Q: What does PBE+D3(BJ) give for AgBiO2 in R-3m (+1.5% biaxial strain in the (0001) plane, other dimensions held)?
A: The directionally averaged hole effective mass (harmonic mean) is 1.557 m_0, the energy relative to the unstrained structure is 4.499 meV per atom and the direction-averaged in-plane stress σip (positive for tension) is 2.446 GPa.

Q: What does r2SCAN give for marcasite ferrous disulfide in Pnnm (biaxially strained by +1% in the (001) plane)?
A: The directionally averaged hole effective mass (harmonic mean) is 0.802 m_0, the energy relative to the unstrained structure is 2.879 meV per atom and the direction-averaged in-plane stress σip (positive for tension) is 3.559 GPa.

Q: What does PBEsol give for ordered Hf0.75Zr0.25O2 in Amm2 (remark: doubtful)?
A: The directionally averaged hole effective mass (harmonic mean) is 1.278 m_0.

Task: estimate the r2SCAN+rVV10 result for PbSiN2 in P3m1 (biaxially strained by -0.5% in the (0001) plane).
Answer: directionally averaged hole effective mass (harmonic mean) 0.447 m_0, energy relative to the unstrained structure 0.881 meV per atom and direction-averaged in-plane stress σip (positive for tension) -1.880 GPa

Q: What does PBEsol give for SnBaCe2O6 in R3 (remark: doubtful)?
A: The directionally averaged hole effective mass (harmonic mean) is 1.679 m_0.

Measurements on unstrained TiO2 (anatase, I41/amd) find a hole mass of 0.8 m_e (298 K).
Q: What does PW91 give for rutile titanium(IV) oxide in P4_2/mnm (applied [100]–[001] shear of +0.75%)?
A: The directionally averaged hole effective mass (harmonic mean) is 3.256 m_0.

Q: What does LDA give for Ti2Si3C5 in P3m1 (ε = +1% along [0001], all other strain components zero)?
A: The directionally averaged hole effective mass (harmonic mean) is 0.787 m_0, the energy relative to the unstrained structure is 1.317 meV per atom and the σ_uniaxial (tensile > 0) is 3.810 GPa.

Task: estimate the PBEsol result for NaOH in Pbcm (+1.5% biaxial strain in the (010) plane) (remark: doubtful).
Answer: directionally averaged hole effective mass (harmonic mean) 1.346 m_0

Q: What does PBEsol give for calcite-type zinc(II) carbonate (biaxially strained by +1.5% in the (0001) plane)?
A: The directionally averaged hole effective mass (harmonic mean) is 1.671 m_0, the energy relative to the unstrained structure is 3.474 meV per atom and the direction-averaged in-plane stress σip (positive for tension) is 4.188 GPa.

Task: estimate the LAK result for In2Ga2P3Sb in Amm2 (remark: doubtful: the gap is so narrow that the bands may be inverted).
Answer: directionally averaged hole effective mass (harmonic mean) 0.170 m_0

Task: estimate the r2SCAN result for TiSiC2 in P3m1 (remark: doubtful).
Answer: directionally averaged hole effective mass (harmonic mean) 0.751 m_0

Task: estimate the LDA+U result for Ti2N2O in Cmc2_1 (+1% strain applied along the [100] axis) (remark: doubtful).
Answer: directionally averaged hole effective mass (harmonic mean) 2.061 m_0

Task: estimate the PBE result for ordered Mg0.5Cd0.5SnO3 in R3 (applied [11-20]–[0001] shear of +5.4%) (remark: doubtful).
Answer: directionally averaged hole effective mass (harmonic mean) 2.426 m_0

Q: What does optB88-vdW give for Lu2Si2O7 in C2/m (+2% biaxial strain in the (001) plane) (remark: doubtful)?
A: The directionally averaged hole effective mass (harmonic mean) is 2.039 m_0.

Q: What does LDA give for ordered Sn0.5Ge0.5S in Pmn2_1?
A: The directionally averaged hole effective mass (harmonic mean) is 0.302 m_0.

Q: What does LDA give for MgGeO2 in Cmc2_1 (+0.75% strain applied along the [010] axis)?
A: The directionally averaged hole effective mass (harmonic mean) is 0.975 m_0.

Q: What does PBE give for SnSiO4 in I41md (+1% uniaxial strain along [001], other dimensions held)?
A: The directionally averaged hole effective mass (harmonic mean) is 1.461 m_0, the energy relative to the unstrained structure is 1.639 meV per atom and the σ_uniaxial (tensile > 0) is 5.260 GPa.

Task: estimate the WC result for NiZnTi2O6 in R3 (-2% uniaxial strain along [1-100]) (remark: doubtful).
Answer: directionally averaged hole effective mass (harmonic mean) 4.629 m_0

Q: What does PW91 give for SnK4Te4 in P-43m (remark: doubtful)?
A: The directionally averaged hole effective mass (harmonic mean) is 3.718 m_0.

Q: What does PBE give for InB2P3 in R3 (biaxially strained by +1% in the (11-20) plane)?
A: The directionally averaged hole effective mass (harmonic mean) is 0.350 m_0, the energy relative to the unstrained structure is 1.748 meV per atom and the direction-averaged in-plane stress σip (positive for tension) is 1.835 GPa.

Task: estimate the SCAN result for W2SSe3 in C2/m.
Answer: directionally averaged hole effective mass (harmonic mean) 0.837 m_0

Task: estimate the PBEsol result for titanium orthosilicate (TiSiO4) in I4_1md.
Answer: directionally averaged hole effective mass (harmonic mean) 1.554 m_0

Task: estimate the LDA result for InAlSc4N6 in C2.
Answer: directionally averaged hole effective mass (harmonic mean) 0.535 m_0

In the lab, unstrained Se (trigonal, P3121) shows a hole mass of 1.4 m_e (density-of-states).
Task: estimate the LDA result for trigonal elemental selenium (biaxially strained by +3% in the (0001) plane, cell otherwise fixed) (remark: doubtful: it relaxed to a cell whose proportions differ from the given one's by over 8%).
Answer: directionally averaged hole effective mass (harmonic mean) 0.222 m_0, energy relative to the unstrained structure 7.278 meV per atom and direction-averaged in-plane stress σip (positive for tension) 1.551 GPa

Experiment gives LaFeO3 (Pnma) at ambient pressure an ordered moment of 4.65 μB (for Fe, 43 K, neutron powder diffraction).
Q: What does PBEsol give for rhombohedral lanthanum iron oxide (under an applied pressure of 6 GPa)?
A: The directionally averaged hole effective mass (harmonic mean) is 0.456 m_0 and the maximum spin magnetic moment on a single atom is 3.606 Bohr magnetons.

Q: What does PBE+D3(BJ) give for Mg2PCl in R3m (remark: doubtful: the gap is so narrow that the bands may be inverted)?
A: The directionally averaged hole effective mass (harmonic mean) is 0.363 m_0.

Q: What does PBE give for ordered Sc0.5Ga0.5N in P3m1 (under an applied pressure of 5 GPa)?
A: The directionally averaged hole effective mass (harmonic mean) is 2.250 m_0.

Task: estimate the PBE+D3(BJ) result for edgarbaileyite (Hg6Si2O7).
Answer: directionally averaged hole effective mass (harmonic mean) 0.760 m_0

Task: estimate the r2SCAN result for baria (BaO) in P4/nmm (in the PbO lattice).
Answer: directionally averaged hole effective mass (harmonic mean) 1.501 m_0

Q: What does PBEsol give for ordered Cs0.5Rb0.5PbBr3 in P4/mmm?
A: The directionally averaged hole effective mass (harmonic mean) is 0.137 m_0.

Q: What does PBEsol give for CuYSe2 in P2_1/c (biaxially strained by +3% in the (100) plane)?
A: The directionally averaged hole effective mass (harmonic mean) is 0.284 m_0, the energy relative to the unstrained structure is 13.42 meV per atom and the direction-averaged in-plane stress σip (positive for tension) is 3.348 GPa.

Task: estimate the LDA result for AlTaO4 in Cmc21 (remark: doubtful).
Answer: directionally averaged hole effective mass (harmonic mean) 1.305 m_0